Computed values

IOTm (No. 129)
functional: vdW-DF-cx
V/N: 22 Å³ per atom
measured: volume = 23.08 Å³/atom (diffraction)